DFT results

Formula  Space group  System  experiment  Functional  Remark  Result
Al6PAs2Sb3  P3m1  silicon dopant on an antimony site (site 3 of 3), 1 in 12  -  r2SCAN  doubtful: the moment doesn't fit the electron count, so bands are partly filled on this k-mesh  total spin moment ms of the cell 0.555 Bohr magnetons; max. atomic spin moment ms 0.041 Bohr magnetons
CoZnBr4  -  ultrathin sheet  -  MS2  doubtful: it includes the strain energy of another functional's geometry  E_mix (reference: CoBr2 and ZnBr2 sheets of the same type) -7.017 meV/atom
Al2GaN3  P3m1  boron dopant on a gallium site (site 2 of 2), 1 in 8  Al2GaN3 (alloy, P63mc): band gap = 4.87 eV (film, optical transmittance and reflectance)  HSE06@PBE  -  theoretical largest energy gap near the Fermi level 4.273 eV; theoretical E_LUMO − E_HOMO 4.273 eV
Ga8Te3Se3S2  Pm  -  -  HSE06@PBE  -  theoretical bandgap 1.4 eV
GeSiO4  C222_1  fluorine dopant on an oxygen site (site 2 of 2), 1 in 16  -  PBE  -  ΔE_sub 0.9 eV
MgSiTe3  R3m  -  -  rVV10  -  electronic DOS in a window of about ±0.2 eV centered on the Fermi energy 0.505 states/eV per atom
Al4As2PSb  Pm  -  -  PET-MAD-S 1.6 (machine-learned potential)  -  arithmetic mean of the Voigt and Reuss shear moduli 37.01 GPa; Young's modulus (Voigt–Reuss–Hill average) 93.22 GPa; highest zone-center phonon frequency of the computed cell 397.3 cm-1; Al4As3Sb–Al4P3Sb mixing energy (Amm2 endmembers as reference) 1.871 meV/atom; VRH Poisson's ratio 0.259; Vickers hardness predicted by an empirical model 5.589 GPa
Ni2SeTe  R3m  sheet, 4 layers  -  PBE+D3(BJ)  -  nearest-neighbor distance averaged over all atoms 2.368 Å; vertical distance between the top and bottom atoms 22.21 Å; avg. interlayer spacing 6.224 Å
Al3GaPSb2As  Pm  -  -  PBE  doubtful: the gap is so narrow that the bands may be inverted  hole effective mass (harmonic mean over directions) 0.151 mₑ
Ge-IV  -  substitutional arsenic atom, 1 in 32  -  MACE-MPA-0 (machine-learned potential)  -  ΔE_sub -0.2 eV
tetragonal scheelite VBiO4  I4_1/a  -  -  PBEsol  -  theoretical bandgap 2.0 eV
K2O6BrCl  R3m  neutral vacant potassium site (site 1 of 2), 70-atom cell  -  r2SCAN+rVV10  doubtful: the moment doesn't fit the electron count, so bands are partly filled on this k-mesh  theoretical largest energy gap near the Fermi level 4.891 eV; theoretical E_LUMO − E_HOMO 0.000 eV